Calculated properties

columbite-type tin(IV) oxide, -1.2% axial strain in the [001] direction by LDA -> calculated energy gap 1.37 eV [measured: SnO2 (Pbcn): band gap 3.74 eV (film, optical transmission)]
monoclinic intermetallic Fe2Co3In (C2/m, monoclinic) by PBEsol -> calculated energy gap 0.00 eV
Hf2Ag2ZnF14 (C2/m) by r2SCAN -> calculated energy gap 0.37 eV
MgB4 (Pnma), +2.4% biaxial strain in the (001) plane by r2SCAN -> calculated energy gap 0.31 eV
chalcopyrite copper gallium ditelluride by r2SCAN -> calculated energy gap 0.72 eV [measured: band gap 1.2 eV (chalcopyrite, 300 K)]
trigonal lead cadmium sulfide (PbCdS2) (P3m1, trigonal), same cell size and shape as PbCdSe2 by HSE06@PBE -> calculated energy gap 2.05 eV
rhombohedral potassium yttrium sulfide (KYS2) (R-3m, rhombohedral) by HSE06 -> calculated energy gap 3.33 eV [measured: KYS2 (R-3m): optical gap 4.01 eV (at room temperature, from photoluminescence excitation spectra, on an Eu-doped single crystal)]
CrGaF6 (R-3) by PBEsol+DMFT -> calculated energy gap 4.75 eV
cubic yttrium manganese sulfide (Y2MnS4) (Fd-3m, cubic), uniaxial ε_[001] = +3%, ε_⊥ = 0 by HSE06 -> calculated energy gap 2.03 eV
rhombohedral ordered AlP0.75As0.25 (R3m, rhombohedral) by DD-RSH-CAM -> calculated energy gap 2.34 eV
rhombohedral silver titanium bromide (Ag2TiBr6) (R-3, rhombohedral) by rev-vdW-DF2 -> calculated energy gap 0.82 eV
tetragonal intermetallic Ir5Ni3 (I-4m2, tetragonal) by HSEsol -> calculated energy gap 0.00 eV
trigonal GaB5P6 (P3m1, trigonal) by PBEsol -> calculated energy gap 0.00 eV
tetragonal calcium scandium oxide (Ca3Sc2O6) (I4/mmm, tetragonal), same cell size and shape as Sr3Sc2O6 by HSE06 -> calculated energy gap 3.77 eV
Ag2CoSiTe4 (I-42m), +2.4% biaxial strain in the (001) plane, other dimensions held by r2SCAN (remark: doubtful: the gap is so narrow that the bands may be crossed or inverted) -> calculated energy gap 0.06 eV
Pb3CdSe4 (P4/mmm) by HSE06 -> calculated energy gap 0.38 eV
trigonal titanium vanadium tin sulfide (TiVSn2S8) (P-3m1, trigonal), (0001) biaxial strain, ε = -3.6% by LDA (VWN) -> calculated energy gap 0.00 eV
tetragonal Sc4AsSe3 (I4/mmm, tetragonal) by HSE12s+SOC -> calculated energy gap 0.00 eV
trigonal intermetallic BaYCu2Sn2 (P-3m1, trigonal), same cell size and shape as BaYCu2Pb2 by HSE06 -> calculated energy gap 0.00 eV
trigonal intermetallic PdNi3Au3In3 (P3m1, trigonal), (0001) biaxial strain, ε = -1.6% by SOGGA11 -> calculated energy gap 0.00 eV
cubic intermetallic TiAl7 (Fm-3m, cubic), (001) biaxial strain, ε = -1% by PBEsol+DMFT -> calculated energy gap 0.00 eV
Pd3Sn (Fm-3m) by TM -> calculated energy gap 0.00 eV
Cd5SSeTe3 (R3m) by rMGGAC -> calculated energy gap 1.29 eV
monoclinic calcium antimonide (CaSb4) (P21/c, monoclinic) by HSE06 -> calculated energy gap 0.95 eV